First-principles data

When ZrIrGa2 [Cmcm] is calculated with r²SCAN, the density of states within about 0.4 eV of the Fermi level is 0.436 states/eV per atom.
When the (010) face of La5FeAg2 [Pbam] (6.1 Å thick film) is calculated with AM05, the work function is 2.46 eV.
We ran r²SCAN on a neutral C antisite on the N site (next to 6 Nb) in Ta3Nb2C2N3 [P3m1] (calculated in a cell of 40 atoms) and found that its density of states within about 0.4 eV of the Fermi level is 0.462 states/eV per atom.
When the (010) surface of InGa2AsSb2 [Cm] (4.3 Å film) is calculated with GAM, the ionization potential is 4.82 eV.
When Y2Au3Al4Sn [P-4m2] is calculated with PBEsol, the density of states within about 0.4 eV of the Fermi level is 0.322 states/eV per atom.
We ran r²SCAN on Ga4AlP3Sb2 [Cm] and found that its lattice constant a is 13.43 Å, its lattice constant b is 4.051 Å and its lattice constant c is 9.895 Å.
We ran HISS+SOC on Bi2OS2 [C2/m] and found that its calculated band gap is 1.84 eV. Experiment gives Bi2OS2 (P4/nmm) an optical gap of 0.99 eV (from a Tauc plot that assumes a direct transition, at an unstated temperature, by diffuse reflectance, on a powder).
We ran r²SCAN on the (010) face of Na2Cu2CrTe4 [C2/m] (4.0 Å thick film) and found that its work function is 5.15 eV.